MACE-MPA-0 (machine-learned potential) predicts that vacancy-ordered double perovskite Cs$_{2}$PbCl$_{6}$ (uniaxial strain ∥ [111]: +1.5%) has a V/N of 36.7 Å³ per atom. In the lab, unstrained Cs2PbCl6 (Fm-3m) shows a volume of 31.38 Å³/atom (diffraction).